Q: What does WC give for a (100)-oriented surface of La$_3$CoBi in I4/mcm (3.7 Å film) (remark: doubtful)?
A: The D(E) averaged from about 0.2 eV below to about 0.2 eV above E$_F$ is 0.514 states/eV per atom.

Task: estimate the DFT (r2SCAN) result for a (110)-oriented surface of Ag$_3$Cu$_7$ in P4/mmm (8.0 Å film).
Answer: mean NN distance 2.503 angstrom, film thickness measured between the outermost atomic centers 6.184 angstrom and shortest interatomic distance d$_{min}$ 2.394 angstrom

Q: What does PET-MAD-S 1.6 (machine-learned potential) give for a neutral Pb vacancy (site 1 of 2) in Pb2HfSnO6 in R3 (30-atom cell, from the pure elements)?
A: The formation energy E$_f$ is 4.34 eV.

Q: What does PET-OMat-S (machine-learned potential) give for VRhNiZn in P4mm (remark: without LO-TO splitting)?
A: The highest optical phonon frequency at Γ is 253 cm-1.

Task: estimate the DFT (PBEsol) result for Rb2CdSnTe4 in I-42m.
Answer: volume 35.0 Å^3/atom

Q: What does DFT (r2SCAN) give for a (100)-oriented surface of Ta$_2$Sn in I4/mmm (8.8 Å film)?
A: The D(E) averaged from about 0.2 eV below to about 0.2 eV above E$_F$ is 0.602 states/eV per atom.

Task: estimate the PET-OMat-S (machine-learned potential) result for a (001)-oriented surface of YNi$_4$Sn$_6$ in I-42m (4.6 Å film).
Answer: surface energy σ 0.79 J/m²

Q: What does hybrid DFT (HSE06) give for P$_{\mathrm{O}}$ (3-fold site) in Bi$_{12}$SnO$_{20}$ in I23 (1 in 20) (remark: doubtful)?
A: The calculated largest spacing between adjacent energy levels near the Fermi level is 1.362 eV.
Experimentally, undoped Bi12SnO20 (I23) has a band gap of 2.86 eV (powder, 295 K, diffuse reflectance).

Q: What does r2SCAN+D3(BJ) give for a sheet of ScSbSe$_2$Te in Cm (2 layers)?
A: The calculated minimum direct band gap is 0.271 eV.

Q: What does TM give for V$_{\mathrm{Hf}}^{0}$ (11-fold site) in Hf$_6$NiSe$_2$ in P31m (27-atom cell)?
A: The D(E) averaged from about 0.4 eV below to about 0.4 eV above E$_F$ is 0.670 states/eV per atom.

Q: What does DD-r2SCANH give for S substituting for Se (site 2 of 5) in Cd5ZnSe5Te in P1 (1 in 10)?
A: The calculated largest spacing between adjacent energy levels near the Fermi level is 1.667 eV and the calculated energy gap between occupied and unoccupied states is 1.667 eV.

Q: What does r2SCAN+D3(BJ) give for Ga$_2$S$_2$Te in C2/m?
A: The calculated bandgap is 0.00 eV.

Task: estimate the LDA (VWN) result for Nb$_2$MoVS$_8$ in P-6m2.
Answer: D(E) averaged from about 0.4 eV below to about 0.4 eV above E$_F$ 0.542 states/eV per atom, spin polarisation near the Fermi level -3.09 % and largest local spin magnetic moment μ$_{spin}$ 0.555 Bohr magnetons

Q: What does DFT (r2SCAN) give for V$_{\mathrm{Al}}^{0}$ in CaGa$_3$Al in I4mm (25-atom cell)?
A: The mean radial shift ⟨Δr⟩ of the defect's first neighbours (negative if inward) is -0.290 angstrom and the maximum host-atom displacement is 0.311 angstrom.

Q: What does SevenNet-l3i5 (machine-learned potential) give for Y$_3$Ge$_2$ in P4/mbm?
A: The lowest zone-center optical phonon frequency (negative if imaginary) is 83.26 cm-1.

Q: What does DFT (PBEsol) give for Ga$_{\mathrm{Hg}}$ in ordered Mg$_{0.75}$Hg$_{0.25}$Se in P-43m (1 in 4)?
A: The energy of substitution is 0.15 eV.